Simulation summary

Compound; Space group; Functional; Remark; Calculated Eg [eV]; experiment
Fe2VAl; P4/mmm; HSE06; -; 0.00; -
BaMg2Bi2; P-3m1, trigonal; HSE06 with spin-orbit coupling; -; 0.48; -
GeSi2O6; P2_12_12_1, orthorhombic; r²SCAN; -; 5.40; -
GdAuO3; Pbcm, orthorhombic; HSE06; -; 3.67; -
Cu2InBSe4; I-4, tetragonal; HSE06; -; 1.72; -
zinc monoarsenide; P2_1/c, monoclinic; HSE06; -; 0.89; ZnAs (Pbca): band gap 0.9 eV (diffuse reflectance)
BaBi3Ge3As5O24; P3; HSE06; -; 3.69; -
Zn2BiSb3; P212121; r²SCAN+rVV10; -; 0.86; -
CaAgTeF; P4/nmm, tetragonal; TASK; -; 2.65; -
Sc2PdB3C3Bi; P-6, hexagonal; HSE06; without spin-orbit coupling; 0.25; -
rock-salt CdTe; Fm-3m; HSE06; -; 0.00; CdTe (F-43m): band gap 1.5 eV (bulk)
Zn4Sn2SeS3Cl8; P2/c, monoclinic; HSE06; -; 2.29; -
SrLaAlSiO6; F-43m; HSE06; -; 5.94; -
CrB-type niobium monoboride; -; r²SCAN; -; 0.00; band gap 0 eV (a metal, no gap)
Sr2HgS3; I4/mmm, tetragonal; HSE06; -; 0.85; -
RuBO3; R-3c, rhombohedral; HSE06; -; 2.30; -